Computed values

Ga2In5PAs6 in R3m, +1.5% biaxial strain parallel to (0001)
functional: DFT (PBEsol)
volume: 26.8 Å3/atom

rhombohedral perovskite rubidium germanium iodide, +1.5% biaxial strain parallel to (10-10)
functional: PET-MAD-S 1.6 (machine-learned potential)
volume: 45.0 Å3/atom
measured: unstrained RbGeI3 (Pm-3m): volume 43.07 Å³/atom (diffraction)

Mo2Re2SSe7 in P3m1
functional: rev-vdW-DF2
volume: 19.8 Å3/atom

Ga12PtEu4 in Im-3m
functional: PBE+U
volume: 20.8 Å3/atom

SnCdCu2 in P-6m2, +1.2% biaxial strain parallel to (11-20)
functional: PET-OMat-S (machine-learned potential)
volume: 19.0 Å3/atom

Mn5CuSe6 in R-3
functional: DFT-LDA
remark: not the ground state
volume: 16.8 Å3/atom

La4SbAs3 in Pm-3m
functional: DFT (PBE)
volume: 31.1 Å3/atom

Rh3Se8 in R-3
functional: DFT (PBE)
volume: 20.4 Å3/atom
measured: volume 19.29 Å³/atom (diffraction)

niobium dioxide in Pbcn
functional: DFT (PBEsol)
volume: 11.6 Å3/atom
measured: NbO2 (I41/a): volume 11.59 Å³/atom (diffraction)

Pb2MnSr in I4/mmm
functional: DFT (PBE)
remark: not the ground state
volume: 30.3 Å3/atom

cubic perovskite HgCsF3, +2% biaxial strain parallel to (001)
functional: PBE+D3(BJ)
volume: 19.8 Å3/atom
measured: unstrained HgCsF3 (Pm-3m): volume 19.09 Å³/atom (diffraction)

defect chalcopyrite cadmium gallium telluride, ε_[001] = +1.5%, uniaxial
functional: DFT (PBEsol)
volume: 31.4 Å3/atom
measured: unstrained CdGa2Te4 (I-4): volume 31.32 Å³/atom (diffraction)

Al2GaInO6 in R3, ε_[0001] = -0.8%, uniaxial
functional: SevenNet-l3i5 (machine-learned potential)
volume: 10.1 Å3/atom

ZnCd2MgS4 in P3m1, ε_[1-100] = +2%, uniaxial
functional: PET-OMat-S (machine-learned potential)
volume: 24.0 Å3/atom

Nb2ZrN3 in P-3m1
functional: r2SCAN meta-GGA
volume: 11.1 Å3/atom

cadmium telluride, +3% biaxial strain parallel to (111)
functional: bond-order (force field)
volume: 35.4 Å3/atom
measured: unstrained CdTe (F-43m): volume 34.01 Å³/atom (diffraction)

Sn3Ge5 in P3m1
functional: r2SCAN meta-GGA
volume: 27.4 Å3/atom

defect chalcopyrite Al2CdTe4
functional: CHGNet 0.3.0 (machine-learned potential)
volume: 34.5 Å3/atom

ZnTiSb2 in R3m
functional: DFT (PBE)
volume: 30.3 Å3/atom

indium monosulfide in P6_3/mmc
functional: DFT-LDA
volume: 25.2 Å3/atom
measured: InS (Pnnm): volume 23.29 Å³/atom (diffraction)

AlInP2 in R3m, ε_[11-20] = -2.4%, uniaxial
functional: GFN1-xTB (tight binding)
volume: 23.6 Å3/atom

RuTiO3 in R3c, -3% biaxial strain parallel to (0001)
functional: r2SCAN meta-GGA
volume: 10.0 Å3/atom

ZrSnO3 in Pm-3m
functional: DFT (PBEsol)
volume: 14.0 Å3/atom

Zn3Cd3S5Se in Cm, +0.5% biaxial strain parallel to (001)
functional: DFT (PBEsol)
volume: 22.5 Å3/atom